Computed values

r2SCAN predicts that wurtzite GaAs (space group P63mc) (remark: without LO-TO splitting) has a highest phonon wavenumber at q = 0 (without LO–TO splitting) of 266 cm^-1. As measured, GaAs (P63mc) has a highest zone-centre phonon of 267 cm⁻¹ (nanostructure, Raman scattering at room temperature).
r2SCAN with spin–orbit coupling gives conduction electrons in arsenopyrite-type RhP2 (space group #14) (remark: The undoped crystal's own electrons and holes change the coefficient by 10 μV/K or more up to 10¹⁹ per cm³ at 600 K and up to 10²⁰ at 900 K, and the second set's often at heavier doping and lower temperature too. Those values, of which some even have their sign reversed, hang on the gap, and on giving electrons and holes the same relaxation time. r2SCAN usually makes a gap too narrow. HSE06 gives these bands a gap of 0.81 eV) a Seebeck coefficient α for a doping density of 1e+18/cm³ at 600 K of 261 uV/K, a Seebeck coefficient α for a doping density of 1e+19/cm³ at 600 K of -328 uV/K, a Seebeck coefficient α for a doping density of 1e+20/cm³ at 600 K of -303 uV/K and a Seebeck coefficient α for a doping density of 1e+21/cm³ at 600 K of -146 uV/K.
HSE06 with spin–orbit coupling gives tetradymite (Bi2Te2S) an undoped conductivity σ along lattice vector a divided by scattering time τ at 300 K of 0.044 ×10¹⁸ per Ω m s, an undoped conductivity σ along lattice vector a divided by scattering time τ at 600 K of 0.78 ×10¹⁸ per Ω m s, an undoped conductivity σ along lattice vector a divided by scattering time τ at 900 K of 2.6 ×10¹⁸ per Ω m s, an intrinsic σ/τ along c at 300 K of 0.0077 ×10¹⁸ per Ω m s, an intrinsic σ/τ along c at 600 K of 0.13 ×10¹⁸ per Ω m s and an intrinsic σ/τ along c at 900 K of 0.45 ×10¹⁸ per Ω m s.
r2SCAN+rVV10 gives NaCl-type CaTe (T = 300 K) a phonon frequency below which 50% of the heat is carried of 51 cm^-1 and a phonon frequency below which 90% of the heat is carried of 92 cm^-1.
r2SCAN predicts that ErCuS2 (space group Pnma) (at 300 K) has a lattice thermal conductivity κL of an individual 100 nm crystallite along the a axis of 1.2 W/m·K, a lattice thermal conductivity κL of an individual 100 nm crystallite along the b axis of 2.0 W/m·K and a c-axis lattice thermal conductivity of a single 100 nm grain of 1.3 W/m·K.
r2SCAN+U predicts that FeGeMoO6 (space group P42nm) has an rms vibrational amplitude of oxygen in the c direction at 298 K of 0.062 Å and an O RMS displacement ⊥ c at 298 K of 0.070 Å.
r2SCAN+U and HSE06 predicts that FeNbO4 (space group #12) has a frequency of the most intense IR-active phonon of 458 cm^-1, an IIR of the strongest band of 2230 km/mol, a total IR intensity of 9214 km/mol and a highest LO frequency of the IR-active modes of 1005 cm^-1.
r2SCAN predicts that epsilon-Ti2N (space group P42/mnm) has a thermal pressure coefficient along the a axis at 300 K of 3.5 MPa/K, a compressive thermal stress along b per unit temperature rise in a fixed cell at 300 K of 3.5 MPa/K and a compressive thermal stress along c per unit temperature rise in a fixed cell at 300 K of 3.9 MPa/K.